DFT results

Measurements on CuGaTe2 (I-42d) find a thermal conductivity of 7.4 W/(m K) (300 K) and a thermal conductivity of 0.064 W/(cm K), or 6.4 W/(m K) (chalcopyrite).
Q: What does r2SCAN+rVV10 give for chalcopyrite CuGaTe2 (I-42d)?
A: The κ_ph,a (300 K, r2SCAN BTE) is 13.16 W/mK, the κ_ph(300 K) parallel to b from the Peierls–Boltzmann equation at the r²SCAN level is 13.16 W/mK, the lattice thermal conductivity along the c axis at room temperature (BTE, r2SCAN) is 13.14 W/mK, the phonon mean free path at which the normalized cumulative κ_L reaches 0.5 (BTE with r2SCAN, T = 300 K) is 193.6 nm, the κ_L (avg., isotopically pure, 300 K, r2SCAN-BTE) is 13.42 W/mK and the four-phonon contribution to the total scattering rate of heat-carrying phonons at room temperature (BTE, r2SCAN) is 16.0 %.

Task: estimate the DFT-r2SCAN result for MoMg3O6 (R3).
Answer: κ_ph,a (300 K, r2SCAN BTE) 6.74 W/mK, κ_ph(300 K) parallel to b from the Peierls–Boltzmann equation at the r²SCAN level 6.74 W/mK, lattice thermal conductivity along the c axis at room temperature (BTE, r2SCAN) 6.13 W/mK, phonon mean free path at which the normalized cumulative κ_L reaches 0.5 (BTE with r2SCAN, T = 300 K) 36.9 nm, κ_L (avg., isotopically pure, 300 K, r2SCAN-BTE) 6.63 W/mK and four-phonon contribution to the total scattering rate of heat-carrying phonons at room temperature (BTE, r2SCAN) 4.4 %

Q: What does r2SCAN+rVV10 give for ordered Hg0.5Zn0.5S (R3m)?
A: The κ_ph,a (300 K, r2SCAN BTE) is 1.82 W/mK, the κ_ph(300 K) parallel to b from the Peierls–Boltzmann equation at the r²SCAN level is 1.82 W/mK, the lattice thermal conductivity along the c axis at room temperature (BTE, r2SCAN) is 0.88 W/mK, the phonon mean free path at which the normalized cumulative κ_L reaches 0.5 (BTE with r2SCAN, T = 300 K) is 7.0 nm, the κ_L (avg., isotopically pure, 300 K, r2SCAN-BTE) is 1.53 W/mK and the four-phonon contribution to the total scattering rate of heat-carrying phonons at room temperature (BTE, r2SCAN) is 32.5 %.

Task: estimate the DFT-r2SCAN result for orthorhombic LaScO3 (Pnma).
Answer: κ_ph,a (300 K, r2SCAN BTE) 4.69 W/mK, κ_ph(300 K) parallel to b from the Peierls–Boltzmann equation at the r²SCAN level 5.22 W/mK, lattice thermal conductivity along the c axis at room temperature (BTE, r2SCAN) 5.55 W/mK, phonon mean free path at which the normalized cumulative κ_L reaches 0.5 (BTE with r2SCAN, T = 300 K) 69.9 nm, κ_L (avg., isotopically pure, 300 K, r2SCAN-BTE) 5.16 W/mK and four-phonon contribution to the total scattering rate of heat-carrying phonons at room temperature (BTE, r2SCAN) 7.3 %

Task: estimate the r2SCAN+rVV10 result for Ga4GeAs2Te (I-42m).
Answer: κ_ph,a (300 K, r2SCAN BTE) 17.42 W/mK, κ_ph(300 K) parallel to b from the Peierls–Boltzmann equation at the r²SCAN level 17.42 W/mK, lattice thermal conductivity along the c axis at room temperature (BTE, r2SCAN) 15.34 W/mK, phonon mean free path at which the normalized cumulative κ_L reaches 0.5 (BTE with r2SCAN, T = 300 K) 154.5 nm, κ_L (avg., isotopically pure, 300 K, r2SCAN-BTE) 17.17 W/mK and four-phonon contribution to the total scattering rate of heat-carrying phonons at room temperature (BTE, r2SCAN) 9.5 %

Task: estimate the r2SCAN+rVV10 result for Ga2Te2S (Cc).
Answer: κ_ph,a (300 K, r2SCAN BTE) 5.14 W/mK, κ_ph(300 K) parallel to b from the Peierls–Boltzmann equation at the r²SCAN level 3.78 W/mK, lattice thermal conductivity along the c axis at room temperature (BTE, r2SCAN) 5.71 W/mK, phonon mean free path at which the normalized cumulative κ_L reaches 0.5 (BTE with r2SCAN, T = 300 K) 76.6 nm, κ_L (avg., isotopically pure, 300 K, r2SCAN-BTE) 4.82 W/mK and four-phonon contribution to the total scattering rate of heat-carrying phonons at room temperature (BTE, r2SCAN) 9.1 %

Task: estimate the DFT-r2SCAN result for In2Ti3ZrN2 (P3m1) (remark: without scattering by electrons; metallic, and in good metals electrons carry most of the heat; the lattice part leaves out scattering by electrons, so may be too high).
Answer: κ_ph,a (300 K, r2SCAN BTE) 20.43 W/mK, κ_ph(300 K) parallel to b from the Peierls–Boltzmann equation at the r²SCAN level 20.43 W/mK, lattice thermal conductivity along the c axis at room temperature (BTE, r2SCAN) 6.20 W/mK, κ_L (avg., isotopically pure, 300 K, r2SCAN-BTE) 16.46 W/mK and lattice thermal conductivity along the most conductive direction at room temperature (BTE, r2SCAN) 20.43 W/mK

Task: estimate the DFT-r2SCAN result for Be2Ge2Sb3P (C2).
Answer: κ_ph,a (300 K, r2SCAN BTE) 27.64 W/mK, κ_ph(300 K) parallel to b from the Peierls–Boltzmann equation at the r²SCAN level 28.38 W/mK, lattice thermal conductivity along the c axis at room temperature (BTE, r2SCAN) 29.73 W/mK, phonon mean free path at which the normalized cumulative κ_L reaches 0.5 (BTE with r2SCAN, T = 300 K) 364.0 nm, κ_L (avg., isotopically pure, 300 K, r2SCAN-BTE) 29.75 W/mK and proportion of the scattering of heat-conducting phonons due to four-phonon processes at room temperature with the r²SCAN meta-GGA 6.95 %